First-principles data

Crystal  Symmetry  Functional  Result  experimental value
TiK₂Rb₂SiF₁₂  P3̄m1  r2SCAN  calculated band-gap energy 5.21 eV  -
AuCaSb  P6₃/mmc  r2SCAN+rVV10  atomic volume 25.1 Å³/atom  volume 23.85 Å³/atom (diffraction)
AlFeLaGe₂  P3m1  r2SCAN  atomic volume 21.7 Å³/atom  -
GaScSiO₅  P4mm  r2SCAN  formation energy -2.75 eV/atom  -
OsMnCa₂O₆  P2₁/c  r2SCAN+U  energy lowering from the trial's own spin structure to the most stable one found, whether collinear or non-collinear 0.0 meV per magnetic atom; stabilisation energy of non-collinear magnetic order at fixed crystal structure 0.0 meV per magnetic atom; E(lowest collinear) − E(noncollinear) 0.0 meV per magnetic atom; stabilisation energy of non-coplanar magnetic order with respect to the lowest-energy planar or collinear order 0.0 meV per magnetic atom; energy of the FM state above the lowest magnetic order (collinear or noncollinear) 95 meV per magnetic atom; μ₀M (noncollinearity allowed) 0.00 T  -
Co₄VH₅  I4/m  r2SCAN  theoretical density 7.63 g/cm³; decomposition energy (negative if stable) 123 meV atom⁻¹; cohesive energy 3.49 eV/atom; density of states at the Fermi level 0.45 per eV per atom  -
AlKH₄  Pnma  HSE06  calculated band-gap energy 6.22 eV  -
Ag2SiO5  P-1  r2SCAN  atomic volume 14.5 Å³/atom  -
BeMgS₂  P3m1  r2SCANh  atomic volume 16.8 Å³/atom  -
Ga₆CdGeAs₈  F4̄3m  r2SCAN  formation energy -0.33 eV/atom  -
RuNF2  C2/c  r2SCAN+rVV10  formation energy -1.31 eV/atom  -
Mn₃SrO₄  P3₁21  r2SCAN+U  atomic volume 14.1 Å³/atom  -
NbScMg₂O₆  R3  HSE06  calculated smallest direct gap 5.54 eV  -
CsFeO2  P21/c  r2SCAN+U  maximum local magnetic moment 3.70 Bohr magnetons; μ_0M_s 0.00 T; min(E_non-FM) − EFM -311 meV per magnetic atom  CsFeO2 (Pbca): ordered moment 3.9 μB (for Fe, neutron powder diffraction)
V2NiCu  Cmme  r2SCAN  atomic volume 12.0 Å³/atom  -
VScCaO₄  Pnma  r2SCAN  atomic volume 11.2 Å³/atom  -
Co5Ni  P-62m  r2SCAN  maximum local magnetic moment 1.91 Bohr magnetons; μ_0M_s 1.75 T; magnitude of the spin polarisation P at the Fermi energy 69 %; min(E_non-FM) − EFM 144 meV per magnetic atom  -
InCu₆P₃  P3m1  r2SCAN+rVV10  calculated band-gap energy 0.00 eV  -
TaMg₂O₄  P1  r2SCAN  calculated band-gap energy 0.75 eV  -
Ag₄CaO₃  P1̄  r2SCAN  formation energy -0.89 eV/atom  -
Ru₂PbO₆  P3̄1m  HSE06  calculated band-gap energy 1.51 eV  -
Y₄Ge  Pbcm  r2SCAN  calculated band-gap energy 0.00 eV  -
Ti2VSiP5  Pmmn  r2SCAN+rVV10  theoretical density 4.42 g/cm³; decomposition energy (negative if stable) 89 meV atom⁻¹; cohesive energy 4.92 eV/atom; density of states at the Fermi level 0.30 per eV per atom  -
CoSiB₂O₆  R3̄  r2SCAN+U  theoretical density 4.12 g/cm³; decomposition energy (negative if stable) 75 meV atom⁻¹  -
Mo₂N  Pmmn  r2SCAN  formation energy -0.36 eV/atom  Mo2N (phase not stated): formation enthalpy -19.5 kcal/mol (298.15 K, combustion calorimetry)
CuFeSc2O6  P2/m  r2SCAN+U  calculated smallest direct gap 1.19 eV  -
Al₄Rh₂LaSi  P4mm  a learned potential, on a structure that the potential relaxed and DFT didn't  mean atomic volume of the structure optimised with a machine-learned potential and not with DFT 17.86 Å³/atom; ΔEf with both energy and relaxation from an ML potential instead of DFT -0.774 eV/atom; energy relative to competing phases from a machine-learning potential, on a geometry optimized with the potential but not with DFT 105 meV atom⁻¹  -
CuHg3AlO5  P21  r2SCAN  formation energy -1.16 eV/atom  -
BeGe₂P₂  F222  r2SCAN+rVV10  calculated band-gap energy 0.67 eV  -
InZn₂Co  Cmcm  r2SCAN  maximum local magnetic moment 1.26 Bohr magnetons; μ_0M_s 0.00 T; magnitude of the spin polarisation P at the Fermi energy 0.00 %; min(E_non-FM) − EFM -12 meV per magnetic atom  -
TiMnCaN₃  C2/m  r2SCAN  atomic volume 11.6 Å³/atom  -
Al₆Cr₈Th₃LuC₆  Cm  r2SCAN  bulk modulus B 123 GPa  -